Simulation summary

Formula  Space group  Method  Shear modulus μ [GPa]  Tensile modulus [GPa]  experiment
fluorite-type PtAl2  Fm-3m  r2SCAN  44  121  -
Sc2HfTe3  R-3  r2SCAN  29.8  78  -
FeGa2O4  Fd-3m  r2SCAN+rVV10  67.9  183  -
Co2SiSe3  P21  r2SCAN+rVV10  99  238  -
Ti2ZnN MAX phase  -  PBE  93  228  -
B-type yttrium sesquioxide  -  r2SCAN  69  181  Y2O3 (Ia-3): shear modulus = 65 GPa, Young's modulus = 175 GPa (298 K)
CsRbSe  F-43m  r2SCAN+rVV10  5  14  -
KNb(BO3)2  R-3  r2SCAN+rVV10  39  97  -
KPbPS4  Pnma  r2SCAN+rVV10  7  18  -
V2Ni3Si  R-3m  r2SCAN  128  317  -
YbPt  Pm-3m  PBE  34.3  91  -
KCu4Se3  P4/mmm  r2SCAN  16  44  shear modulus = 13 GPa (polycrystal, from ultrasonic sound velocities)
LiLaAl3  I4mm  r2SCAN  42  102  -
L12 Pd3Pb  -  r2SCAN  50  134  -
Re4CoOs3  Amm2  r2SCAN  220  554  -
CeSiO4  I41/amd  r2SCAN  62  165  -
CoNi2CuAl2  P-3m1  r2SCAN  77  201  -
Mn2O3(OH)  Pc  r2SCAN+U  74  196  -
YRhTe  F-43m  r2SCAN  49  127  -
LaAlSi  P-6m2  r2SCAN  56.6  137  -
CaAu2Ge2  I4/mmm  r2SCAN  21  59  -
TiBH  P63/mmc  PBE  149  356  -
LiCaPb  P-6m2  r2SCAN  27  64  -
CeNiBN  P4/nmm  r2SCAN  92  234  -